| compound | space group | system | functional | result | expt. |
|---|---|---|---|---|---|
| GaInO₃ | No. 194 | ε_biax = +1.6% in the (0001) plane | DFT (PBE) | lattice parameter a 3.423 Å; c-axis length 12.03 Å; mass per unit volume 6.324 g/cm^3; mean nearest-neighbour (NN) spacing 2.025 Å; d_min(O–first shell) 1.973 Å; distance from oxygen to the furthest atom in its first coordination sphere 2.231 Å | unstrained GaInO3 (P63/mmc): a = 3.31, c = 12.039 Å (diffraction) |
| Al₄SbAs₃ | No. 215 | ε_biax = +0.75% in the (001) plane | PET-OMAD-S+D3(BJ) (machine-learned potential) | energy relative to the unstrained structure 0.793 meV atom⁻¹; average in-plane stress (tensile positive) 0.698 GPa | - |